Simulation summary

According to PET-OMat-S (machine-learned potential), PtNi3 in C2/m has an average volume per atom of 12.1 Å3/atom. At the PBEsol level, Al2GaNi2 in P3m1 shows an average volume per atom of 13.4 Å3/atom. According to PET-OMAD-S (machine-learned potential), TiAl4 in R-3m has an average volume per atom of 16.2 Å3/atom. At the MEAM (force field) level, CoFeMn in P3m1 shows an average volume per atom of 11.7 Å3/atom. According to PET-OMAD-S+D3(BJ) (machine-learned potential), SnO (tin monoxide) in Pmn2_1 (remark: doubtful: it relaxed to a cell whose proportions differ from the given one's by over 8%) has an average volume per atom of 16.5 Å3/atom. Experiment gives SnO (P4/nmm) a volume of 18.13 Å³/atom (296 K, diffraction). According to BLYP, VNb4TaN6 in P-6 has an average volume per atom of 11.7 Å3/atom. At the PBEsol level, ordered Sn0.5Si0.25Ge0.25 in P-4m2 shows an average volume per atom of 27.8 Å3/atom. According to PBE+D3(BJ), BiSbTe2Se in R3m has an average volume per atom of 30.6 Å3/atom. According to r2SCAN, HfZrGeTiO8 in I-4 has an average volume per atom of 10.3 Å3/atom. According to PET-MAD-S 1.6 (machine-learned potential), Cs2GeCl6 (cesium hexachlorogermanate) in Fm-3m has an average volume per atom of 30.5 Å3/atom. Experiment gives Cs2GeCl6 (Fm-3m) a volume of 29.56 Å³/atom (diffraction). At the PBEsol level, MoHfO5 in Pmc2_1 shows an average volume per atom of 17.4 Å3/atom. According to r2SCAN, D024 HfPd3 in P63/mmc has an average volume per atom of 15.8 Å3/atom. In the lab, HfPd3 (P63/mmc) shows a volume of 15.57 Å³/atom (diffraction).